{"compound": "monoclinic Ba4PbSeI2", "space_group": "#10", "system": "Cl-on-I substitution (ClI) (site 1 of 2), 1 out of 8", "method": "HSE06", "calculated largest energy gap near the Fermi level [eV]": 0.255, "calculated E_gap (HOMO-LUMO) [eV]": 0.255}
{"compound": "triclinic CdHgZnS3", "space_group": "#1", "system": "neutral vacancy on the S sublattice (VS) (site 4 of 4), 24 atoms per supercell", "method": "HSE06@PBE", "calculated largest energy gap near the Fermi level [eV]": 1.499, "calculated E_gap (HOMO-LUMO) [eV]": 1.499}
{"compound": "monoclinic Ca4O3F2", "space_group": "#12", "system": "Cl-on-O substitution (ClO) (6-fold site), 1 out of 9", "method": "r²SCAN", "remark": "doubtful: two programs disagree under PBEsol", "calculated largest energy gap near the Fermi level [eV]": 3.429}
{"compound": "α-GeTe", "space_group": "#160", "system": "Au-on-Ge substitution (AuGe), 1 out of 16", "method": "HSE06", "calculated largest energy gap near the Fermi level [eV]": 0.760, "calculated E_gap (HOMO-LUMO) [eV]": 0.000, "expt.": "undoped GeTe (R3m): optical gap 0.5 eV"}
{"compound": "monoclinic YCuSe2", "space_group": "#14", "method": "vdW-DF3-opt1", "calculated largest energy gap near the Fermi level [eV]": 0.896, "calculated E_gap (HOMO-LUMO) [eV]": 0.896}
{"compound": "Mo2S2SeTe", "system": "P substituting for S (site 1 of 2) in a sheet, 1 in 12", "method": "HSE06", "calculated largest energy gap near the Fermi level [eV]": 1.489, "calculated E_gap (HOMO-LUMO) [eV]": 0.000}
{"compound": "ZrSe2", "space_group": "C2/m", "method": "rVV10", "calculated largest energy gap near the Fermi level [eV]": 0.209, "calculated E_gap (HOMO-LUMO) [eV]": 0.209, "expt.": "ZrSe2 (phase not stated): band gap 1.2 eV (single crystal, 298 K, indirect, E perpendicular to c, optical transmission)"}
{"compound": "orthorhombic SrO6Cl2", "space_group": "#43", "system": "Br-on-Cl substitution (BrCl), 1 out of 8", "method": "DD-r2SCANH", "calculated largest energy gap near the Fermi level [eV]": 8.536, "calculated E_gap (HOMO-LUMO) [eV]": 8.536}
{"compound": "rhombohedral SrCaNI", "space_group": "#160", "system": "Bi-on-Ca substitution (BiCa), 1 out of 7", "method": "SOGGA11", "calculated largest energy gap near the Fermi level [eV]": 1.314, "calculated E_gap (HOMO-LUMO) [eV]": 0.146}
{"compound": "alpha-Si3N4", "system": "Re-on-Si substitution (ReSi) (site 1 of 2), 1 out of 12", "method": "B3PW91", "calculated largest energy gap near the Fermi level [eV]": 2.015, "calculated E_gap (HOMO-LUMO) [eV]": 2.015, "cell spin magnetic moment [μB]": 1, "largest local spin magnetic moment μ_spin [μB]": 0.812, "expt.": "undoped Si3N4 (P31c): optical gap 5.6 eV (powder, diffuse reflectance edge)"}
{"compound": "monoclinic CdHg3ZnS5", "space_group": "#8", "system": "neutral native Hg interstitial (Hg(i)), 30 atoms per supercell", "method": "TPSSh", "calculated largest energy gap near the Fermi level [eV]": 0.756, "calculated E_gap (HOMO-LUMO) [eV]": 0.756}
{"compound": "zinc-blende CdS", "space_group": "#216", "system": "Te-on-Cd substitution (TeCd), 1 out of 16", "method": "HSE06", "calculated largest energy gap near the Fermi level [eV]": 1.554, "calculated E_gap (HOMO-LUMO) [eV]": 1.554, "expt.": "undoped CdS (sphalerite, F-43m): band gap 2.42 eV (298 K)"}